First-principles data

praseodymium samarium tantalum oxide PrSm₂TaO₇ (Cmcm) by PBE0 => volume 14.1 Å³ per atom
Sc6Cu16Si7 (Fm-3m) by LDA => volume 13.0 Å³ per atom
bismuth vanadium oxide BiV₂O₄ (Cc) by r2SCAN => volume 15.3 Å³ per atom
B2 FeCo (Pm3̄m) by BEEF-vdW => volume 11.7 Å³ per atom [measured: volume = 11.66 Å³/atom (diffraction)]
LiCu₄Mg₉BeGa₅Te₂₀ (I4̄) by r²SCAN+rVV10 => volume 29.7 Å³ per atom
Tl₂VO₄(AsO₄) (I4̄) by r²SCAN+rVV10 => volume 11.6 Å³ per atom
Th2B2O7 (P-1) by HSE06 => volume 10.9 Å³ per atom
SrCaEr6Ir14Si14 (P4mm) by r2SCAN => volume 17.1 Å³ per atom
Hf₂HSe (P4/nmm) by r²SCAN+rVV10 => volume 16.6 Å³ per atom
Mg2ZnN2 (Ibam) by r2SCAN => volume 13.3 Å³ per atom
sodium ruthenium oxide Na₃Ru₄O₁₂ (P1) by r2SCAN => volume 13.0 Å³ per atom
NiCu4Ge (P-3m1) by r2SCAN => volume 11.8 Å³ per atom